Simulation summary

With DFT (LDA), we obtain for O6Pb2TiZr (space group P4/mmm, #123) (under an applied pressure of 12 GPa) a mh* (harmonic average over directions) of 0.363 m_e.

Calculations on N8PbSi5 (space group Pm, #6) with GFN1-xTB (tight binding) yield a cell volume per atom of 12 Å^3/atom.

With DFT-PBE, we obtain for CuAu-ordered AlGaN2 (space group P-4m2, #115) a heat of formation of -0.9 eV per atom.

Calculations on B13P2 (space group R-3m, #166) (under an applied pressure of 8 GPa) with PET-OMAD-S (machine-learned potential) yield a cell volume per atom of 8 Å^3/atom.

With PW91, we obtain for EuHgInNa (space group P4/nmm, #129) a magnetic moment of 1.8 Bohr magnetons per atom.

Calculations on O2Ta (space group I41/amd, #141) with SCAN yield a N(E) within ~0.2 eV of EF of 0.211 states/eV per atom.

Calculations on PtSe4Ti (space group P-3m1, #164) with rev-vdW-DF2 yield a heat of formation of -0.7 eV per atom.

Measurements on HgTe (F-43m) find a volume of 33.70 Å³/atom (diffraction). Calculations on B1 HgTe (starting from the halite prototype) with MACE-MPA-0 (machine-learned potential) yield a cell volume per atom of 29 Å^3/atom.

Calculations on LaPd5 (space group P6/mmm, #191) (with the lattice vectors of LaCo5) with DFT-PBEsol yield a mean nearest-neighbour (NN) spacing of 2.503 Å and a first-shell ⟨d⟩ at the Pd site of 2.446 Å.

Experimentally, BaO3Zr (Pm-3m) has a static permittivity of 43 (perovskite, 298 K). With DFT-PBE, we obtain for cubic perovskite BaO3Zr (initial space group Amm2) (remark: doubtful) a static dielectric constant κ of 65.

Calculations on InLi2Pb (space group Fm-3m, #225) with DFT (r2SCAN) (remark: doubtful) yield a N(E) within ~0.2 eV of EF of 0.297 states/eV per atom and an average Fermi velocity of 12.37 10⁵ m/s.

Calculations on CoCuNi2 (space group Cmmm, #65) with DFT (LDA) yield a magnetic moment of 0.7 Bohr magnetons per atom.

With SevenNet-0 (machine-learned potential), we obtain for AsCr4LiO8 (space group Imm2, #44) (remark: doubtful; without LO-TO splitting) a highest Γ-point phonon frequency of 589 cm^-1.

With DFT-PBE, we obtain for AgCl2Cu (space group R3m, #160) (under an applied pressure of 3 GPa) a cell volume per atom of 21 Å^3/atom.

With DFT-PBEsol, we obtain for an ultrathin sheet of AgGaSSe a N(E) within ~0.2 eV of EF of 0.678 states/eV per atom.

Calculations on Cd2HgS2Se (space group P3m1, #156) with Stillinger-Weber (force field) (remark: without LO-TO splitting) yield a highest Γ-point phonon frequency of 366 cm^-1.